DFT results

At the MACE-MPA-0 (machine-learned potential) level, ZrPd2CoSi4 (Pm) (remark: doubtful: it relaxed to a cell whose proportions differ from the given one's by over 8%; without LO-TO splitting) shows a highest optical phonon frequency at Γ of 376 cm⁻¹.
At the r²SCAN+D4 level, Li6UO6 (R-3m) (remark: without LO-TO splitting) shows a highest optical phonon frequency at Γ of 723 cm⁻¹.
According to DFT-PBEsol, MoMnFeZn (F-43m) (remark: without LO-TO splitting) has a highest optical phonon frequency at Γ of 260 cm⁻¹.
According to SevenNet-0+D3(BJ) (machine-learned potential), AsSeF (P21) (remark: without LO-TO splitting) has a highest optical phonon frequency at Γ of 423 cm⁻¹.
At the rVV10 level, C26H8I2F14N2O4 (P-1) (remark: without LO-TO splitting) shows a highest optical phonon frequency at Γ of 3120 cm⁻¹.
At the PET-MAD-S 1.6 (machine-learned potential) level, SnZn5S2Se4 (C2/m) (remark: without LO-TO splitting) shows a highest optical phonon frequency at Γ of 261 cm⁻¹.
According to rVV10, C4H4N6S5 (P21/c) (remark: without LO-TO splitting) has a highest optical phonon frequency at Γ of 3470 cm⁻¹.
At the MACE-MPA-0 (machine-learned potential) level, Mn2Pd3Ni5 (P4/mmm) (remark: without LO-TO splitting) shows a highest optical phonon frequency at Γ of 233 cm⁻¹.
At the BEEF-vdW level, PtAl4Si (P4/mmm) (remark: without LO-TO splitting) shows a highest optical phonon frequency at Γ of 339 cm⁻¹.
According to PET-OMAD-S+D3(BJ) (machine-learned potential), K2Li2HfS4 (C2/m) (remark: without LO-TO splitting) has a highest optical phonon frequency at Γ of 500 cm⁻¹.
At the DFT-PBEsol level, CsMg2Cd2As3 (P4mm) (remark: without LO-TO splitting) shows a highest optical phonon frequency at Γ of 294 cm⁻¹.
At the DFT-PBEsol level, Cs2YBiS4 (P2/m) (remark: without LO-TO splitting) shows a highest optical phonon frequency at Γ of 260 cm⁻¹.
According to DFT-PBEsol, ScNi2InN (P4/mmm) (remark: without LO-TO splitting) has a highest optical phonon frequency at Γ of 594 cm⁻¹.
According to PET-OMat-S (machine-learned potential), MoAu5 (Cmmm) (remark: not the ground state; without LO-TO splitting) has a highest optical phonon frequency at Γ of 154 cm⁻¹.
According to MACE-MPA-0 (machine-learned potential), Fe2Co3Ge (P-3m1) (remark: without LO-TO splitting) has a highest optical phonon frequency at Γ of 255 cm⁻¹.
At the PET-OMat-S (machine-learned potential) level, W2Cu5Pt7Au2 (I-42m) (remark: without LO-TO splitting) shows a highest optical phonon frequency at Γ of 193 cm⁻¹.
At the PET-MAD-S 1.6 (machine-learned potential) level, SnZn4Se5 (I-4m2) (remark: without LO-TO splitting) shows a highest optical phonon frequency at Γ of 229 cm⁻¹.
At the EAM (force field) level, NiAgCu6 (P2/m) (remark: without LO-TO splitting) shows a highest optical phonon frequency at Γ of 269 cm⁻¹.
At the DFT-PBEsol level, WGa8 (I4/mmm) (remark: without LO-TO splitting) shows a highest optical phonon frequency at Γ of 177 cm⁻¹.
According to DFT-HSE06, TaAg2Al5 (I4/mmm) (remark: without LO-TO splitting) has a highest optical phonon frequency at Γ of 351 cm⁻¹.
At the vdW-DF2 level, Hf3SSe5 (P31m) (remark: without LO-TO splitting) shows a highest optical phonon frequency at Γ of 266 cm⁻¹.
According to HSE06+D3(BJ), C6H2F4 (P21/c) (at 8 GPa) (remark: without LO-TO splitting) has a highest optical phonon frequency at Γ of 3358 cm⁻¹.
At the BEEF-vdW level, Mo3Fe (Pm-3n) (remark: without LO-TO splitting) shows a highest optical phonon frequency at Γ of 286 cm⁻¹.
At the MACE-MPA-0 (machine-learned potential) level, LiNaSO4 (I-4) (remark: without LO-TO splitting) shows a highest optical phonon frequency at Γ of 1034 cm⁻¹.
At the DFT-PBEsol level, Ba2PbTe3 (P-3m1) (remark: without LO-TO splitting) shows a highest optical phonon frequency at Γ of 126 cm⁻¹.
At the SG4 level, GaAl4N2As3 (I-4m2) (remark: without LO-TO splitting) shows a highest optical phonon frequency at Γ of 513 cm⁻¹.
At the CAM-B3LYP level, KBaSb (F-43m) (remark: without LO-TO splitting) shows a highest optical phonon frequency at Γ of 117 cm⁻¹.
In experiments on CH4N2O (P-421m), the highest zone-centre phonon is 3453 cm⁻¹ (film, FTIR transmission). At the r²SCAN+D3(BJ) level, urea (CH4N2O) (P-421m) (at 4 GPa) (remark: without LO-TO splitting) shows a highest optical phonon frequency at Γ of 3597 cm⁻¹.
According to PET-OMat-S (machine-learned potential), double perovskite Sr2CoNbO6 (Fm-3m) (remark: without LO-TO splitting) has a highest optical phonon frequency at Γ of 795 cm⁻¹.
At the MACE-MPA-0 (machine-learned potential) level, HfV5 (Cmmm) (remark: without LO-TO splitting) shows a highest optical phonon frequency at Γ of 254 cm⁻¹.
At the MACE-MPA-0 (machine-learned potential) level, ScNb4Fe5 (P4/mmm) (remark: without LO-TO splitting) shows a highest optical phonon frequency at Γ of 238 cm⁻¹.
According to MACE-MPA-0 (machine-learned potential), Ni5Cu7 (P3m1) (remark: without LO-TO splitting) has a highest optical phonon frequency at Γ of 267 cm⁻¹.